trigonal As2 Be2 Li1 (P-3m1, no. 164) was studied in r2SCAN, where its V/N equals 15.5 Å³/atom.
Within r2SCAN+rVV10, AuI2Br (P-421m) (no spin) is found to have a V/N of 34.3 Å³/atom.
Within r2SCAN+rVV10, monoclinic F2 K1 Nb1 O2 (P21/m, no. 11) is found to have a V/N of 16.1 Å³/atom.
Within r2SCAN, orthorhombic I1 Mg1 P1 Zn1 (Pna21, no. 33) is found to have a V/N of 29.7 Å³/atom.
Experimentally, LiAlO2 (P41212) has a volume of 10.52 Å³/atom (diffraction). Within r2SCAN, delta-LiAlO2 is found to have a V/N of 7.8 Å³/atom.
Experiment gives Al1 Na1 O8 Si3 (P-1) a volume of 12.77 Å³/atom (diffraction). monoclinic Al1 Na1 O8 Si3 (C2, no. 5) was studied in r2SCAN, where its V/N equals 14.3 Å³/atom.
In experiments on CaCl2 (Pnnm), the volume is 28.09 Å³/atom (diffraction). orthorhombic CaCl2 (Pnnm) was studied in r2SCAN, where its V/N equals 28.1 Å³/atom.
Within r2SCAN, OsO2Cl (P4/mmm) is found to have a V/N of 17.0 Å³/atom.
orthorhombic H1 Na2 O4 P1 (Pmn21, no. 31) was studied in PBEsol, where its V/N equals 13.1 Å³/atom.
Within r2SCAN, half-Heusler LiMgP (F-43m, no. 216) is found to have a V/N of 18.0 Å³/atom.
monoclinic As2 Ba1 Ge1 O8 (C2/m, no. 12) was studied in r2SCAN, where its V/N equals 14.0 Å³/atom.
orthorhombic Ba1 Pd3 Zn2 (Cmmm, no. 65) was studied in r2SCAN, where its V/N equals 19.1 Å³/atom.